{"formula": "orthorhombic Rb2PdS2", "sg": "Immm", "case": "lattice fixed to that of K2PdS2", "xc": "r2SCAN", "minimum optical phonon frequency ω_min at the Γ point (imaginary modes negative) [cm⁻¹]": 65.67, "average high-frequency dielectric constant": 5.308, "static refractive index n(0) averaged over directions": 2.304}
{"formula": "LiIBr2", "sg": "P63/mmc", "xc": "MACE-MPA-0 (machine-learned potential)", "remark": "without LO-TO splitting", "ω_max(Γ) [cm⁻¹]": 253}
{"formula": "Rb2Ra2SO2", "sg": "C2/m", "xc": "HSE06", "highest Γ-point phonon frequency of the simulation cell [cm⁻¹]": 333.2, "energy relative to the composition-weighted average of Rb2Ra2O3 and Rb2Ra2S3 in their C2/m forms [meV/atom]": -9.768}
{"formula": "hexagonal YCo3B2", "sg": "P6/mmm", "case": "pressurized to 5 GPa", "lab value": "YCo3B2 (P6/mmm) at ambient pressure: band gap = 0 eV (a metal, no gap)", "xc": "WC", "computed electronic band gap [eV]": 0.00}
{"formula": "pyrite-type SiO2", "sg": "Pa-3", "lab value": "SiO2 (P3121): volume = 12.58 Å³/atom (diffraction)", "xc": "SCAN", "average volume per atom [Å3/atom]": 7.3}
{"formula": "orthorhombic Pb6SSe3Te2", "sg": "Pmm2", "xc": "HSE06", "computed electronic band gap [eV]": 0.71}
{"formula": "K4H3F", "sg": "I4/mmm", "case": "at 3 GPa", "xc": "PBEsol", "computed Eg (direct) [eV]": 3.487}
{"formula": "cubic TiTaWCu", "sg": "F-43m", "xc": "HSE06", "B0 [GPa]": 196}
{"formula": "SrPb5Te6", "sg": "C2/m", "case": "+4.5% biaxial strain in the (010) plane, other dimensions held", "xc": "r2SCAN+rVV10", "energy relative to the unstrained structure [meV/atom]": 39.68, "mean biaxial stress (tension positive) [GPa]": 3.643}
{"formula": "orthorhombic ordered Hg0.25Mg0.75Te", "sg": "Amm2", "case": "uniaxial [001] strain of +2%", "xc": "CAM-B3LYP", "computed electronic band gap [eV]": 4.26}
{"formula": "tetragonal NaLi2VO4", "sg": "I-42m", "xc": "PET-MAD-S 1.6 (machine-learned potential)", "stiffness matrix element C44 [GPa]": 41.91, "Poisson's ratio (Voigt–Reuss–Hill average)": 0.292, "longitudinal sound velocity vl (polycrystalline) [km/s]": 5.807, "transverse elastic wave velocity in the polycrystal [km/s]": 3.145, "Debye temperature from elastic wave velocities [K]": 466.9}
{"formula": "rhombohedral Ta2Mo3", "sg": "R-3m", "case": "lattice fixed to that of V2Mo3", "xc": "r2SCAN", "computed electronic band gap [eV]": 0.00}
{"formula": "tetragonal MgCdZn2O4", "sg": "P-42m", "xc": "PBEsol", "reciprocal of the direction-averaged inverse hole effective mass [mₑ]": 0.481, "shear modulus (VRH average) [GPa]": 32.52, "Young's modulus (Voigt–Reuss–Hill average) [GPa]": 89.87, "stiffness matrix element C11 [GPa]": 149.5, "stiffness matrix element C12 [GPa]": 117.1}
{"formula": "LaAlSeS", "sg": "Pm", "case": "-1.6% biaxial strain in the (001) plane", "xc": "PET-OMAD-S (machine-learned potential)", "average volume per atom [Å3/atom]": 22.7}
{"formula": "tetragonal Pb2CrO4", "sg": "I4/mmm", "xc": "PBEsol", "net magnetic moment μ [μ_B/atom]": 0.29}
{"formula": "rhombohedral Hf2Pt3Al", "sg": "R-3m", "xc": "rMS-RPBEl", "density of states N(E) averaged over approximately EF ± 0.2 eV [states/eV per atom]": 0.817}
{"formula": "Fr2MoAgCl6", "sg": "Fm-3m", "xc": "WC", "highest spin moment of any atom [μB]": 2.170}
{"formula": "10H-SiC", "sg": "P3m1", "case": "pressurized to 12 GPa", "lab value": "SiC (F-43m) at ambient pressure: electronic permittivity = 6.52; SiC (phase not stated) at ambient pressure: refractive index = 2.6 (at 1550 nm), size of the birefringence = 0.043 (single crystal, at 589 nm)", "xc": "r2SCAN", "minimum optical phonon frequency ω_min at the Γ point (imaginary modes negative) [cm⁻¹]": 94.84, "average high-frequency dielectric constant": 6.502, "static refractive index n(0) averaged over directions": 2.550, "Δn (ne − no)": 0.045}
{"formula": "monoclinic Cu2ZnIn2Se3S2", "sg": "Cm", "xc": "PBEsol", "average volume per atom [Å3/atom]": 22.3}
{"formula": "rhombohedral FrBiBr6", "sg": "R-3", "case": "+1.5% isotropic strain within the (11-20) plane", "xc": "HSE06", "computed Eg (direct) [eV]": 1.364}
{"formula": "rhombohedral ordered Ge0.125Si0.875", "sg": "R3", "xc": "r2SCAN", "remark": "without LO-TO splitting", "ω_max(Γ) [cm⁻¹]": 449}
{"formula": "Hg4MgS5", "sg": "R-3m", "xc": "MACE-MPA-0 (machine-learned potential)", "minimum optical phonon frequency ω_min at the Γ point (imaginary modes negative) [cm⁻¹]": -122.0}
{"formula": "SrMgZn", "sg": "P4/nmm", "xc": "rev-vdW-DF2", "density of states N(E) averaged over approximately EF ± 0.2 eV [states/eV per atom]": 0.691}
{"formula": "rhombohedral Cu5Ge", "sg": "R32", "xc": "PET-OMat-S (machine-learned potential)", "stiffness matrix element C44 [GPa]": 41.59, "Poisson's ratio (Voigt–Reuss–Hill average)": 0.358, "longitudinal sound velocity vl (polycrystalline) [km/s]": 4.551, "transverse elastic wave velocity in the polycrystal [km/s]": 2.137, "Debye temperature from elastic wave velocities [K]": 309.5}